Calculated properties

Sr3SnOSe4 in Cmcm, #63 / r²SCAN / theoretical energy band gap: 2.04 eV
VO2 (vanadium(IV) oxide) in P2_1/c, #14, u: 3.6, j: 0.47, bands: r2scan, kelvin: 600 / r2SCAN+DMFT on the frontier bands at 600 K with U = 3.6 eV and J = 0.47 eV, paramagnetic / paramagnetic DMFT energy gap in a low-energy model of the frontier bands: 1.2 eV / paramagnetic-state persistent on-site moment (one Cartesian component) from dynamical mean-field theory on the frontier bands: 1 μB [measured: VO2 (P21/c): band gap = 0.6 eV (298 K)]
Fe2GeO5 in P2/m / HSE06 / theoretical minimum vertical gap between the valence and conduction bands: 2.12 eV / density: 4.37 g/cc / E_compound − E_competing phases: 95 meV/atom
NiCrO3 in R3c / r2SCAN+U / density: 5.58 g/cc / DOS at E_F: 0.195 per eV per atom
MgCdSi2As4 in I-4, #82 / HSE06 / formation energy per atom: -0.29 eV/atom
PtSiS in Pca2_1, #29 / r²SCAN / density: 8.64 g/cc / E_compound − E_competing phases: -66 meV/atom / cohesive energy (E_coh): 5.26 eV/atom
Ba6MgF14 in R-3, #148 / diffusion Monte Carlo on cohesion (with LDA's fixed nodes, against r2SCAN) / DMC correction to the cohesive energy: -0.06 eV/atom
Mn2InTiTe5 in P4/mmm / r2SCAN+rVV10 / cell volume per atom: 27.7 Å^3/atom
Cr2ZnGe in F-43m, #216 / r²SCAN / net magnetic moment μ: 0.04 μB/atom
HfSn3 in Cmmm, #65 / PET-MAD, harmonic, on a structure that the potential relaxed and DFT didn't / lowest Γ-point optical phonon frequency from a machine-learned potential (negative if imaginary): 28 cm^-1 / highest Γ-point phonon frequency without LO-TO splitting (machine-learning potential): 185 cm^-1 / minimum phonon frequency over cell-doubling q-points with a machine-learned interatomic potential (negative values denote imaginary frequencies): 15 cm^-1 / imaginary soft-mode frequency from an ML potential (most negative value, 0 if none): 0 cm^-1 / phonon ω_max (MLIP): 185 cm^-1 / average phonon frequency from a machine-learning interatomic potential: 110 cm^-1
ZnHfF6 in I4/m, no spin / r²SCAN / density: 4.72 g/cc / cohesive energy (E_coh): 4.99 eV/atom
W7Si3 in P4/nmm, #129 / r²SCAN / formation energy per atom: -0.14 eV/atom
ScVAsSe2 in P2/m, #10 / r2SCAN+rVV10 / formation energy per atom: -1.27 eV/atom
Y2Zr5O13 in P1, #1 / the RPA on formation and cohesion (on r2SCAN's orbitals) / cohesive energy in the random-phase approximation: 7.28 eV/atom
CuHfF2 in P2, #3 / r²SCAN / density: 9.07 g/cc / E_compound − E_competing phases: 126 meV/atom / cohesive energy (E_coh): 5.49 eV/atom / DOS at E_F: 0.17 per eV per atom
Mo3Si (trimolybdenum silicide) in I4/mcm, #140 / r²SCAN / formation energy per atom: -0.04 eV/atom [measured: Mo3Si (Pm-3n): formation enthalpy = -0.3016 eV/atom (298 K, Knudsen effusion)]
Hf2Si (dihafnium silicide) in I4/mcm, #140 / r²SCAN / elastic shear modulus: 109 GPa / elastic modulus (E): 263 GPa
HfTi7 in P6_3/mmc, #194 / r²SCAN / formation energy per atom: 0.09 eV/atom
CaCoN(001) slab in P4_2/mmc, #131 / PBEsol / E_surf: 1.44 J/m^2
TeO2 (tellurium(IV) oxide) in Pnma, #62 / r2SCAN+rVV10 / cell volume per atom: 14.2 Å^3/atom [measured: TeO2 (P41212): volume = 14.70 Å³/atom (diffraction)]
Y3ScSi3 in Cc / r²SCAN / formation energy per atom: -0.83 eV/atom
Mn5AgGe4 in Cm, #8 / r²SCAN (remark: the magnetic order is undecided) / max. atomic moment: 3.52 μB / μ_0M_s: 0.00 T / modulus of the electron spin polarization P(E_F): 0.00 % / magnetic energy difference ΔE = E_other − E_FM (lowest-energy other order): -19 meV per magnetic atom
Li2AlBO4 in I-4, #82 / r²SCAN / bulk elastic modulus: 128 GPa
ZnRh2SiS6 in C2/m / r2SCAN+rVV10 / density: 4.59 g/cc / cohesive energy (E_coh): 4.33 eV/atom